Simulation summary

Li3LaBi2 [P-3m1, #164], -1% equibiaxial strain in (0001) by r2SCAN+D3(BJ)-ATM → lowest Γ-point phonon frequency excluding acoustic modes (imaginary reported as negative) 65.70 1/cm
fluorite-type MgF2 [Fm-3m] by PBEsol → lowest Γ-point phonon frequency excluding acoustic modes (imaginary reported as negative) 258.0 1/cm, ⟨ε_∞⟩ 2.121, orientationally averaged refractive index in the long-wavelength limit 1.456, birefringence Δn (n_e − n_o) 0.000; vs experiment: MgF2 (P42/mnm): refractive index 1.38 (approximate), size of the birefringence 0.012 (single crystal, at 589.3 nm); MgF2 (rutile, P42/mnm): electronic permittivity 1.91
α-germanium monotelluride, at 3 gigapascals by r2SCAN → lowest Γ-point phonon frequency excluding acoustic modes (imaginary reported as negative) 91.83 1/cm
Na3AuO2 [R-3c, #167] by MACE-MPA-0+D3(BJ) (machine-learned potential) → lowest Γ-point phonon frequency excluding acoustic modes (imaginary reported as negative) 58.89 1/cm
ordered K0.5Li0.5TaO3 [R32, #155] by PBEsol → lowest Γ-point phonon frequency excluding acoustic modes (imaginary reported as negative) -155.3 1/cm
germanium monoselenide, two-dimensional crystal by PET-OMat-S (machine-learned potential) → lowest Γ-point phonon frequency excluding acoustic modes (imaginary reported as negative) 68.54 1/cm
Rb2CaH4 [I4/mmm, #139], -3% (110) biaxial strain, out-of-plane dimension fixed by PBEsol → lowest Γ-point phonon frequency excluding acoustic modes (imaginary reported as negative) 59.83 1/cm
CuZnO2 [R3m, #160] by PBEsol → lowest Γ-point phonon frequency excluding acoustic modes (imaginary reported as negative) 74.92 1/cm
ordered Hg0.5Cd0.5Se [P3m1, #156] by PBEsol → lowest Γ-point phonon frequency excluding acoustic modes (imaginary reported as negative) 24.74 1/cm
InLiO [P4/mmm, #123], -0.75% equibiaxial strain in (001) by PBEsol → lowest Γ-point phonon frequency excluding acoustic modes (imaginary reported as negative) 88.17 1/cm
FeCo3Ni2 [P3m1, #156] by EAM (force field) → lowest Γ-point phonon frequency excluding acoustic modes (imaginary reported as negative) 31.42 1/cm
PdCu3 [Pm-3m], on the lattice of PdAu3 by r2SCAN+rVV10 → lowest Γ-point phonon frequency excluding acoustic modes (imaginary reported as negative) 53.79 1/cm
GaAs [P63/mmc] by PET-OMat-S (machine-learned potential) → lowest Γ-point phonon frequency excluding acoustic modes (imaginary reported as negative) 80.79 1/cm
NbTi2VS8 [P2/m, #10] by SevenNet-0 (machine-learned potential) → lowest Γ-point phonon frequency excluding acoustic modes (imaginary reported as negative) -59.07 1/cm
TiMoRu2 [P4/mmm, #123] by PET-OMat-S (machine-learned potential) → lowest Γ-point phonon frequency excluding acoustic modes (imaginary reported as negative) 133.1 1/cm
sodium molybdate [Fd-3m, #227] by PBEsol → lowest Γ-point phonon frequency excluding acoustic modes (imaginary reported as negative) 112.8 1/cm, ⟨ε_∞⟩ 2.935, orientationally averaged refractive index in the long-wavelength limit 1.713, birefringence Δn (n_e − n_o) 0.000; vs experiment: refractive index 1.714 (powder, at 589 nm, grain immersion)
GaAl2AsSb2 [P3m1], -2.25% biaxial strain in the (0001) plane by LDA → lowest Γ-point phonon frequency excluding acoustic modes (imaginary reported as negative) 44.54 1/cm
CaMgZn4As4 [P2/m, #10], strained +2.25% in shear between [100] and [010] by PBEsol → lowest Γ-point phonon frequency excluding acoustic modes (imaginary reported as negative) 59.57 1/cm
SnSi3CGe3 [Pmm2, #25] by PET-OMAD-S (machine-learned potential) → lowest Γ-point phonon frequency excluding acoustic modes (imaginary reported as negative) 62.38 1/cm
alpha-lithia, +3.6% equibiaxial strain in (001) by SevenNet-l3i5 (machine-learned potential) → lowest Γ-point phonon frequency excluding acoustic modes (imaginary reported as negative) 314.0 1/cm
MgZnAsF [P3m1, #156] by SevenNet-0 (machine-learned potential) → lowest Γ-point phonon frequency excluding acoustic modes (imaginary reported as negative) -82.97 1/cm
NaAuClBr [R3m, #160], keeping the NaAgClBr lattice by MACE-MPA-0 (machine-learned potential) → lowest Γ-point phonon frequency excluding acoustic modes (imaginary reported as negative) -47.63 1/cm
Ba2PbGeF12 [C2/m] by PET-MAD-S 1.6 (machine-learned potential) → lowest Γ-point phonon frequency excluding acoustic modes (imaginary reported as negative) -64.38 1/cm
Cs6CuZnCl10 [I-42m, #121] by PET-OMat-S (machine-learned potential) → lowest Γ-point phonon frequency excluding acoustic modes (imaginary reported as negative) -56.32 1/cm
In3PSb2 [I-4m2] by MACE-MPA-0 (machine-learned potential) → lowest Γ-point phonon frequency excluding acoustic modes (imaginary reported as negative) 43.09 1/cm
gray antimony (Sb), +0.75% equibiaxial strain in (0001) by WC → lowest Γ-point phonon frequency excluding acoustic modes (imaginary reported as negative) 81.63 1/cm
Ta3Co8Al [C2/m, #12] by EAM (force field) → lowest Γ-point phonon frequency excluding acoustic modes (imaginary reported as negative) 65.19 1/cm
CaHfO2S [P4/mmm, #123], at 6 gigapascals by SevenNet-l3i5 (machine-learned potential) → lowest Γ-point phonon frequency excluding acoustic modes (imaginary reported as negative) -224.4 1/cm
ScTeCl, two-dimensional crystal, +2.4% in-plane uniaxial strain perpendicular to the shortest lattice vector by LDA → lowest Γ-point phonon frequency excluding acoustic modes (imaginary reported as negative) 28.29 1/cm
ordered TlI0.5Br0.5 [P4/mmm, #123] by PBEsol → lowest Γ-point phonon frequency excluding acoustic modes (imaginary reported as negative) 12.44 1/cm
MoSiC2 [P3m1] by LDA → lowest Γ-point phonon frequency excluding acoustic modes (imaginary reported as negative) 159.0 1/cm
Pb2Hf2P3Cl3 [P-6m2, #187] by PET-MAD-S 1.6 (machine-learned potential) → lowest Γ-point phonon frequency excluding acoustic modes (imaginary reported as negative) -77.97 1/cm